CaAuAs (space group #194); MACE-MPA-0 (machine-learned potential); E_f: -0.87 eV atom⁻¹
W4MoN5 (space group #187); PET-MAD-S 1.6 (machine-learned potential); E_f: -0.24 eV atom⁻¹
WMo (space group #67), -1% biaxial strain in the (010) plane; PBE; softest optical mode frequency at q = 0 (negative if unstable): 107.2 cm^-1
Ge3Si7 (space group #8), +1.5% shear strain between [001] and [010]; PBE0@PBE; theoretical electronic band gap: 1.54 eV [observed: Si0.7Ge0.3 (alloy, amorphous): optical gap = 1.55 eV (film, hydrogenated (a-Si1-xGex:H), glow discharge)]
GeZnO2 (space group #65); PBE; average electron effective mass: 0.36 m0
lautite (CuAsS) (space group #62), +1.5% biaxial strain in the (001) plane; PBEsol; cell volume per atom: 19.1 Å³ per atom [observed: unstrained CuAsS (Pnma): volume = 19.37 Å³/atom (diffraction)]
SrAl2Si2 (space group #164); AM05; cell volume per atom: 22.1 Å³ per atom
MgHfO3 (space group C2/m); PBEsol; average nearest-neighbor distance at the 6-coordinate Hf site: 2.098 angstrom
NaBaSnBiO6 (space group #216); r2SCAN; cell volume per atom: 14.1 Å³ per atom
Rb4GaVF12 (space group #164); PBEsol; unit-cell parameter a: 5.913 angstrom; c-axis length: 10.19 angstrom; density: 3.717 g/cm^3; avg. NN distance rNN: 2.048 angstrom
FePtPdNi (space group #160), -2% biaxial strain in the (10-10) plane; PBEsol; cell volume per atom: 12.8 Å³ per atom
NaBiF4 (space group R-3m); RPBE; E_f: -2.43 eV atom⁻¹
BN (boron nitride) (space group #187), +0.75% shear strain between [1-100] and [0001]; GW (G0W0@PBEsol); theoretical lowest direct bandgap: 6.109 eV [observed: BN (hexagonal layered, P63/mmc): smallest direct gap = 6.36 eV (film, 300 K, photocurrent excitation spectroscopy)]
Hf2Ge3O10 (space group #12); PBEsol (remark: doubtful); hole conductivity effective mass (directional harmonic mean): 1.115 m0
Pb3SeTe2 (space group #187); PET-OMat-S (machine-learned potential); second-order elastic constant C44: 21.00 GPa
BaCaZr2O6 (space group P4/mmm); PBEsol (remark: doubtful); hole conductivity effective mass (directional harmonic mean): 1.232 m0